First-principles data

When Na5Ca7Co4N12 (Pm) is calculated with HSE06, the computed Eg is 1.53 eV.
When ordered GaSb0.2As0.8 (P21) is calculated with HSE06, the computed Eg is 1.28 eV.
When Ba3SnS5 (I4/mcm) is calculated with HSE06, the computed Eg is 2.71 eV.
We ran r2SCAN+rVV10 on ordered Ba0.5Sr0.5Te (P4/mmm) and found that its computed Eg is 1.97 eV.
We ran an optimally tuned hybrid with spin-orbit coupling on Bi3InS6 (P21/m) and found that its computed Eg is 1.32 eV.
We ran HSE06 on NaCl-type silver(I) fluoride and found that its computed Eg is 1.30 eV. In experiments on it, the band gap is 2.8 eV.
When Rb2Ir3Pt7Si5 (C2) is calculated with PBEsol, the computed Eg is 0.00 eV.
When MgBeTe2 (I-42d) is calculated with HSE06, the computed Eg is 2.89 eV.
When AgCdAsS3 (P4322) is calculated with HSE06, the computed Eg is 2.20 eV. Experimentally, AgCdAsS3 (C2/c) has a band gap of 2.2 eV (powder).
When TlNbF8 (P-1) is calculated with HSE06, the computed Eg is 4.56 eV.
When Ba8Sr7Pb(O2)16 (P1) is calculated with HSE06, the computed Eg is 4.42 eV.
When Sr18Ni9O35 (Immm) is calculated with r2SCAN, the computed Eg is 0.00 eV.